First-principles data

crystal & space group & case & functional & remark & result & observed \\
\hline
NbS (niobium monosulfide) & P$\bar{6}$m2 & (0001) biaxial strain, ε = +2.25% & GGA-PBEsol & - & volume 16 Å³ per atom & unstrained NbS (P-6m2): volume 15.55 Å³/atom (diffraction) \\
RhNiSi$_{3}$Ge & P2$_{1}$/m & - & optPBE-vdW & doubtful: the average over energy may be far from the value at the Fermi level itself, and can even change the other way & density of states within about 0.4 eV of the Fermi level 0.272 states/eV per atom & - \\
Nb$_{2}$Se$_{3}$ (niobium selenide) & P2$_{1}$/m & (100) biaxial strain, ε = +1.2% & optB88-vdW & - & density of states within about 0.2 eV of the Fermi level 0.523 states/eV per atom & - \\
ordered In$_{0.2}$Ga$_{0.8}$P$_{0.2}$As$_{0.8}$ & R3m & - & r²SCAN & - & calculated smallest direct gap 0.517 eV & - \\
ordered CaCd$_{0.5}$Zn$_{0.5}$Se$_{2}$ & Amm2 & - & r²SCAN & - & median energy of the optical transitions 5.612 eV; energy relative to the I-42m order 10.34 meV/atom & - \\
WMoIrCu intermetallic & Pmm2 & ε_[010] = +2%, uniaxial & SCAN & - & density of states within about 0.2 eV of the Fermi level 0.644 states/eV per atom; mean Fermi velocity 4.149 10⁵ m/s & - \\
TiFe$_{2}$Al intermetallic & P4/mmm & (100) biaxial strain, ε = -0.75% & EAM (force field) & without LO-TO splitting & highest zone-center phonon frequency 265 cm⁻¹ & - \\
Ta$_{2}$MnS$_{2}$Se$_{4}$ & P3m1 & - & rev-vdW-DF2 & - & volume 21 Å³ per atom & - \\
Nb$_{6}$WSi (niobium tungsten silicide) & Pm$\bar{3}$ & in the V$_{6}$WSi lattice & BEEF-vdW & - & calculated band gap 0.0 eV & - \\
Ag$_{7}$Ga$_{2}$ intermetallic & P$\bar{3}$m1 & uniaxial [0001] strain of +2%, laterally clamped & r²SCAN & - & calculated band gap 0.0 eV & - \\
Rb2IrBr5 & P4/mmm & - & MACE-MPA-0 (machine-learned potential) & - & shear modulus (Hill average) 4.92 GPa; Young's modulus (Hill average) 12.44 GPa; elastic constant C11 16.37 GPa; elastic constant C12 0.35 GPa; elastic constant C13 3.69 GPa; elastic constant C33 40.46 GPa & - \\
Hf$_{2}$RuPdP$_{2}$ (hafnium ruthenium palladium phosphide) & Pmm2 & - & HSE & - & energy relative to the I-42d order 3.127 meV/atom & - \\